Simulation summary

BaGe3O4 (P-62c) | WC | E<sub>form</sub>: -1.77 eV atom⁻¹
Ge<sub>8</sub>H<sub>24</sub>N<sub>6</sub>NiO<sub>4</sub> (P-1, #2) | HSE06 hybrid DFT | calculated band-gap energy: 3.68 eV
SmMn2Sn2 (I4/mmm) | PBEsol+U | density of states within about 0.2 eV of the Fermi energy: 1.405 states/eV per atom | spin polarization P close to the Fermi level: 46.51 % | max. atomic spin moment m<sub>s</sub>: 5.210 Bohr magnetons
Hf<sub>2</sub>SnS<sub>4</sub>Te<sub>2</sub> (P3m1, #156), -0.8% equibiaxial strain in (0001) | revTPSS | calculated band-gap energy: 0.00 eV
TaMnNi5Rh (Pmmm), +0.8% uniaxial strain along [010] | r2SCAN meta-GGA | lattice parameter a: 3.642 angstrom | b-axis lattice constant: 5.177 angstrom | lattice constant c: 5.164 angstrom | crystallographic density D<sub>x</sub>: 10.78 g/cm3 | nearest-neighbor distance averaged over all atoms: 2.544 angstrom | shortest Mn–neighbor distance in the first coordination shell: 2.577 angstrom
PtS<sub>2</sub>F<sub>2</sub> (C2/m, #12) | r2SCAN+rVV10 | V/N: 18.7 A^3/atom
UCr<sub>4</sub>C<sub>4</sub> (I4/m, #87) | HSE06 hybrid DFT | calculated band-gap energy: 0.00 eV
LaAlO3 (P21/m) | HSE06 hybrid DFT | E<sub>form</sub>: -3.37 eV atom⁻¹; vs measured: LaAlO3 (perovskite, R-3c): formation enthalpy = -1801.6 kJ/mol (298 K)
C<sub>2</sub>H<sub>6</sub>O<sub>6</sub> (P2<sub>1</sub>/c, #14), at p = 1.5 GPa | HSE06+D3 | lowest optical phonon frequency at Γ (imaginary shown as negative): 69.29 cm-1
Y3IrZn2 (P4/mmm) | DFT (PBEsol) | V/N: 21.0 A^3/atom
HfS<sub>2</sub>I<sub>2</sub> (P-1, #2), in the HfSe<sub>2</sub>I<sub>2</sub> lattice | HSE06+D3 | calculated band-gap energy: 2.37 eV
In7P5As2 (I-4m2) | r2SCAN meta-GGA | lattice parameter a: 4.218 angstrom | lattice constant c: 41.69 angstrom | crystallographic density D<sub>x</sub>: 4.962 g/cm3 | nearest-neighbor distance averaged over all atoms: 2.574 angstrom | shortest P–neighbor distance in the first coordination shell: 2.565 angstrom | first-shell P bond distance (max.): 2.567 angstrom
Ag<sub>5</sub>Sn<sub>2</sub> (P-1, #2) | DFT (PBEsol) | V/N: 18.7 A^3/atom
zinc carbodiimide (P6<sub>3</sub>/mmc, #194) | DFT (PBEsol) | lowest optical phonon frequency at Γ (imaginary shown as negative): 34.24 cm-1
strontium metatantalate (C2/m, #12) | GLLB-SC | effective mass of electrons: 1.40 m₀
ZrVSnS6 (P3m1) | rev-vdW-DF2 | net magnetization: 0.11 μB/atom
Ba3Al2Ge2 (Immm) | DFT (PBEsol) | V/N: 30.7 A^3/atom
carbon bisulfide (P4<sub>2</sub>/mnm, #136), at p = 2 GPa | mBJ (remark: doubtful) | m<sub>h</sub>* (harmonic average over directions): 0.901 m₀
BaCa<sub>2</sub>CuSnSiO<sub>8</sub> (P3, #143) | DFT (PBEsol) | density of states within about 0.4 eV of the Fermi energy: 0.200 states/eV per atom | spin polarization P close to the Fermi level: -91.18 % | max. atomic spin moment m<sub>s</sub>: 0.644 Bohr magnetons
LiCa<sub>5</sub>Ag<sub>5</sub>Sn (Imm2, #44) | MACE-MPA-0 (machine-learned potential) | shear modulus (VRH average): 14.93 GPa | Hill Young's modulus E<sub>H</sub>: 38.89 GPa | Poisson's ratio (Hill): 0.303 | aggregate compressional wave velocity V<sub>P</sub>: 3.307 km/s | transverse elastic wave velocity in the polycrystal: 1.759 km/s | Debye temperature from elastic wave velocities: 200.6 K
ScRhGeAl<sub>4</sub> (P4/mmm, #123) | HSE06 hybrid DFT | lowest optical phonon frequency at Γ (imaginary shown as negative): 128.4 cm-1
L21 GdAg<sub>2</sub>In, +2.25% [110]/[001] shear strain | HISS | calculated band-gap energy: 0.00 eV
C22H18O2 (P-1), at 2 GPa | rVV10 | lattice parameter a: 7.910 angstrom | b-axis lattice constant: 9.138 angstrom | lattice constant c: 9.928 angstrom | crystallographic density D<sub>x</sub>: 1.535 g/cm3 | nearest-neighbor distance averaged over all atoms: 1.146 angstrom | shortest C–neighbor distance in the first coordination shell: 1.083 angstrom; vs measured: C22H18O2 (P-1): a = 8.128, b = 9.465, c = 10.758 Å (single crystal, 100 K, single-crystal X-ray diffraction, on the paper's own axes)
Hf<sub>4</sub>Ru<sub>3</sub>Co (Pmmm, #47), -0.5% equibiaxial strain in (001) | PET-OMat-S (machine-learned potential) | V/N: 16.7 A^3/atom
PtZrTiSe6 (Cm) | PBEsol+DMFT | largest long-lived d-shell local moment in the paramagnetic state: 0.035 Bohr magnetons | largest instantaneous d-shell moment m<sub>inst</sub>: 1.452 Bohr magnetons
Pt<sub>2</sub>Si<sub>3</sub> (P-3m1, #164), in the Pt<sub>2</sub>Al<sub>3</sub> lattice | HSE06 hybrid DFT | calculated band-gap energy: 0.00 eV
AlB2-type tantalum diboride (P6/mmm, #191), +3% equibiaxial strain in (10-10) | r2SCAN meta-GGA | V/N: 9.5 A^3/atom; vs measured: unstrained TaB2 (P6/mmm): volume = 8.90 Å³/atom (diffraction)
V<sub>2</sub>CrCu (P4/mmm, #123) | HSE06 hybrid DFT | V/N: 12.2 A^3/atom
Li2TiF6 (P42/mnm) | DFT (PBEsol) | lattice parameter a: 4.635 angstrom | lattice constant c: 8.909 angstrom | crystallographic density D<sub>x</sub>: 3.049 g/cm3 | nearest-neighbor distance averaged over all atoms: 1.905 angstrom | shortest F–neighbor distance in the first coordination shell: 1.875 angstrom | first-shell F bond distance (max.): 2.075 angstrom; vs measured: a = 4.63, c = 8.935 Å (diffraction)
C<sub>16</sub>H<sub>10</sub>ZnN<sub>4</sub>O<sub>2</sub> (P-1, #2) | HSE06+D3(BJ) (remark: doubtful: the cell isn't fully relaxed) | calculated E<sub>g</sub>^dir: 3.502 eV | m<sub>h</sub>* (harmonic average over directions): 2.700 m₀
Al<sub>3</sub>NbO<sub>7</sub> (Pnma, #62) | r2SCAN meta-GGA (remark: doubtful: the cell is unstable against strain in DFT) | bulk elastic modulus: 59 GPa
B20 PtAl (P213), +1.5% uniaxial strain along [110], other dimensions held | HSE06 hybrid DFT | calculated band-gap energy: 0.00 eV; vs measured: unstrained PtAl (cubic chiral B20 (FeSi type), P213): band gap = 0 eV (metallic, no gap)